First-principles data

r2SCAN gives α-GeTe a mean atomic volume of 28 A^3/atom. In experiments on GeTe (Fm-3m), the volume is 26.81 Å³/atom (diffraction).
PBEsol predicts that Ru2BaP2 (No. 139) has a mean atomic volume of 19 A^3/atom.
MACE-MPA-0 (machine-learned potential) gives HfGeSi2O8 (Cmm2) a mean atomic volume of 9 A^3/atom.
MACE-MPA-0 (machine-learned potential) gives Ni8PtFe2Mn (No. 47) a mean atomic volume of 12 A^3/atom.
MACE-MPA-0 (machine-learned potential) gives CdPbTe2 (No. 156) a mean atomic volume of 42 A^3/atom.
PBE+D3 predicts that ZnMgTe2 (No. 156) ((0001) in-plane biaxial strain of -1.2%) has a mean atomic volume of 30 A^3/atom.
PBE predicts that V3NbO8 (No. 65) has a mean atomic volume of 11 A^3/atom.
PBEsol predicts that MoZrN2 (No. 187) has a mean atomic volume of 11 A^3/atom.
PBE predicts that TaYO4 (No. 14) has a mean atomic volume of 13 A^3/atom. In experiments on TaYO4 (P2/c), the volume is 12.21 Å³/atom (diffraction).
PBE gives PbK2SiTe4 (No. 12) ((001) in-plane biaxial strain of -1.5%) a mean atomic volume of 34 A^3/atom.
PET-OMat-S (machine-learned potential) gives Ni7FePt6 (No. 123) a mean atomic volume of 13 A^3/atom.
r2SCAN predicts that RuW3 (No. 10) has a mean atomic volume of 15 A^3/atom.
WC predicts that SnZrBa2O6 (No. 123) has a mean atomic volume of 15 A^3/atom.
MEAM (force field) predicts that TiN ((001) in-plane biaxial strain of -1%) has a mean atomic volume of 9 A^3/atom. In the lab, unstrained TiN (Fm-3m) shows a volume of 9.51 Å³/atom (diffraction).
PBE predicts that Ge3Si3N8 (No. 5) has a mean atomic volume of 11 A^3/atom.
PW91 gives InC (P63/mmc) a mean atomic volume of 17 A^3/atom.
PET-OMat-S (machine-learned potential) gives Ni3Pt5 (No. 35) a mean atomic volume of 14 A^3/atom.
PBEsol+D3(BJ) gives Li4Sb3Br3 (No. 8) a mean atomic volume of 25 A^3/atom.
PET-OMAD-S (machine-learned potential) predicts that Ti2GeSi3 (No. 21) has a mean atomic volume of 14 A^3/atom.
PBEsol predicts that ScSrB4C4 (No. 83) (-1% uniaxial strain parallel to [110]) has a mean atomic volume of 10 A^3/atom.
PBEsol predicts that Li4TeO5 (P-1) has a mean atomic volume of 9 A^3/atom. As measured, it has a volume of 9.12 Å³/atom (diffraction).
LDA predicts that SrCaHf2O6 (I-42m) (-2.4% biaxial strain in the (001) plane) has a mean atomic volume of 12 A^3/atom.
PBEsol gives Pt2Ge (No. 194) a mean atomic volume of 15 A^3/atom.
PET-OMat-S (machine-learned potential) predicts that HfZrWMo3 (R3m) (-1.5% biaxial strain in the (0001) plane) has a mean atomic volume of 18 A^3/atom.